Computed values

compound & symmetry & case & method & remark & result & experiment \\
\hline
TaAg2Al3 & P4mm & - & MACE-MPA-0 (machine-learned potential) & doubtful: the cell is unstable against strain in DFT & elastic constant C44 20.59 GPa; Poisson's ratio (Hill) 0.388; polycrystalline longitudinal sound velocity 4.278 km/s; transverse wave speed c_T in a polycrystalline solid 1.833 km/s; θ_D^el 242.1 K & - \\
ordered Rb0.5K0.5AuSe0.5S0.5 & Amm2 & - & PBEsol & without LO-TO splitting & highest-frequency Γ mode without LO–TO splitting 328 cm-1 & - \\
cubic perovskite lanthanum aluminate & - & - & r²SCAN & - & calculated band gap 4.02 eV & LaAlO3 (amorphous): band gap 5.6 eV \\
Ba2GeO4 (barium orthogermanate) & Fddd & same cell size and shape as Ba2SiO4 & r²SCAN & - & lowest zone-center optical phonon frequency (negative if imaginary) 27.31 cm-1; direction-averaged optical dielectric constant 3.311; orientationally averaged refractive index in the long-wavelength limit 1.820 & unstrained Ba2GeO4 (orthorhombic, Pnma): refractive index 1.87 (at 589 nm, greatest principal value) \\
ordered Cd0.25Zn0.75Se & P-4m2 & under biaxial strain of -1.5% in the (110) plane & CHGNet 0.3.0 (machine-learned potential) & - & E(ε) − E(0) 1.618 meV per atom; mean in-plane stress (negative in compression) -0.616 GPa & - \\
CdIn2S4 (cadmium indium sulfide) & I4/m & - & PBEsol & - & enthalpy of formation -0.52 eV/atom & - \\
MoPt2Ni & P4/mmm & - & PBEsol & - & lowest zone-center optical phonon frequency (negative if imaginary) 91.22 cm-1 & - \\
BaFCl & P4/nmm & - & mBEEF & - & average volume per atom 24.2 Å³ per atom & volume 23.56 Å³/atom (diffraction) \\